First-principles data

Q: What does DFT-PBE give for C15 HfCo2 (opposite spins on successive (001) layers) (remark: doubtful)?
A: The density of states within about 0.2 eV of the Fermi level is 1.421 states/eV per atom.

Q: What does MACE-MPA-0 (machine-learned potential) give for YAlSi2O7 (C2)?
A: The energy of formation is -3.19 eV per atom.

Task: estimate the optB86b-vdW result for ordered Si0.5Ge0.3Sn0.2 (R3m, no. 160) (under uniaxial strain of +2.4% in the [0001] direction).
Answer: calculated band gap 0.00 eV

Q: What does DFT-PBEsol give for wurtzite aluminium nitride (P63mc, no. 186)?
A: The hole mass (harmonic mean over directions) is 0.640 m_e.

Q: What does DFT-PBEsol give for alpha-LiMgP (+1% uniaxial deformation along [110], cell otherwise fixed)?
A: The lowest optical phonon at the zone centre (negative if imaginary) is 298.6 cm⁻¹, the mean electronic relative permittivity is 7.039 and the long-wavelength refractive index (mean over directions) is 2.653.

Task: estimate the DFT-PBE result for SnGe2Te3 (P-3m1, no. 164) (remark: doubtful: the gap is so narrow that the bands may be inverted).
Answer: hole mass (harmonic mean over directions) 0.031 m_e

Task: estimate the DFT-r2SCAN result for a sheet of SnO2.
Answer: ionization potential 8.73 eV

Q: What does DFT-r2SCAN give for Na2SrSiS4 (I-42m, no. 121)?
A: The calculated smallest direct gap is 3.564 eV.
In the lab, Na2SrSiS4 (R3c) shows a band gap of 3.87 eV (powder, 295 K, diffuse reflectance).

Q: What does DFT-r2SCAN give for CsCl-type MgAu?
A: The volume is 17.6 Å³ per atom.
Experimentally, it has a volume of 17.31 Å³/atom (diffraction).

Task: estimate the DFT-r2SCAN result for sodium tetrathioantimonate (I-43m, no. 217).
Answer: volume 23.0 Å³ per atom
Experimentally, Na3SbS4 (P-421c) has a volume of 23.39 Å³/atom (diffraction).

Q: What does WC give for In2Ga3AlN6 (P3m1)?
A: The calculated band gap is 0.68 eV.

Task: estimate the WC result for niningerite (magnesium monosulfide) (under uniaxial strain of -1.5% in the [001] direction).
Answer: calculated smallest direct gap 3.660 eV

Q: What does DFT-r2SCAN give for rock salt yttrium(III) phosphide?
A: The calculated band gap is 0.00 eV.
In the lab, it shows a band gap of 1.0 eV.

Task: estimate the DFT-PBE result for In3Ag5O4 (Pm, no. 6).
Answer: energy of formation -0.33 eV per atom

Q: What does DFT-PBEsol give for GdCoNi4 (Cmmm, no. 65) (under uniaxial strain of +1% in the [100] direction)?
A: The net moment is 1.61 μB per atom.

Task: estimate the PW91 result for YSc4N5 (I4/m, no. 87) ((110)-plane biaxial strain: -1%).
Answer: calculated band gap 0.00 eV

Q: What does MEAM (force field) give for hcp elemental iron ([1-100], [11-20] shear strain component = +1.12%)?
A: The energy relative to the unstrained cell is -2.128 meV/atom and the shear stress is -0.943 GPa.

Task: estimate the HSE06@PBE result for CdAlInTe4 (I-4) (at 3 GPa).
Answer: calculated band gap 1.57 eV

Task: estimate the DFT-PBE result for Pb2TiSnO6 (I4/m, no. 87).
Answer: calculated band gap 1.98 eV

Task: estimate the HSE06@PBE result for H2HfWO6 (R-3, no. 148).
Answer: calculated smallest direct gap 4.228 eV

Q: What does DFT-PBEsol give for GeSi2N4 (Pm, no. 6) ((001)-plane biaxial strain: -1.5%)?
A: The hole mass (harmonic mean over directions) is 1.293 m_e, the energy relative to the unstrained cell is 6.645 meV/atom and the mean in-plane stress, positive in tension is -6.356 GPa.

Q: What does DFT-HSE06 give for a sheet of tungsten(IV) sulfide (remark: doubtful: the step to a band edge, which was taken from another method's bands, may not hold here)?
A: The electron affinity is 3.73 eV.

Task: estimate the DFT-r2SCAN result for rock salt molybdenum monocarbide (cell parameters taken from NbC) (remark: without LO-TO splitting).
Answer: top optical phonon 227 cm⁻¹

Q: What does DFT-PBE give for vanadium(IV) oxide (P21/c, no. 14) (cell parameters taken from ZrO2)?
A: The mean distance to the nearest neighbour is 1.795 Å and the mean distance from the V site to its 7 nearest neighbours is 2.228 Å.

Q: What does AM05 give for Ir3Ni2Si10 (I4/mmm, no. 139)?
A: The density of states within about 0.4 eV of the Fermi level is 0.249 states/eV per atom.

Q: What does PBE+U give for dimagnesium silicate (P-3m1, no. 164)?
A: The calculated band gap is 4.76 eV.
Experiment gives Mg2SiO4 (forsterite, Pnma) a band gap of 8.8 eV.

Q: What does DFT (LDA) give for ScSnSe2I (I-4m2, no. 119) (remark: without LO-TO splitting)?
A: The top optical phonon is 261 cm⁻¹.

Q: What does DFT-PBEsol give for CdCuO2 (P3m1, no. 156) (under uniaxial strain of +2.4% in the [0001] direction)?
A: The volume is 13.5 Å³ per atom.

Q: What does DFT (LDA) give for Ga3PAsSb (P3m1) (+0.75% biaxial strain in the (0001) plane)?
A: The volume is 23.4 Å³ per atom.

Task: estimate the rVV10 result for MoNbTe4 (P-6m2).
Answer: energy of formation -0.26 eV per atom

Q: What does DFT-PBE give for ordered Co2Hf0.5Zr0.5Si2 (C2/m, no. 12) ((100)-plane biaxial strain: -1%)?
A: The longest distance from Si to its first shell of neighbours is 2.346 Å and the strain normal to the (100) plane is 0.762 %.

Q: What does PBE0@PBE give for cotunnite HfO2 (Pnma) (at 4.5 GPa)?
A: The calculated smallest direct gap is 5.825 eV.
Experimentally, HfO2 (phase not stated) at ambient pressure has a smallest direct gap of 5.9 eV.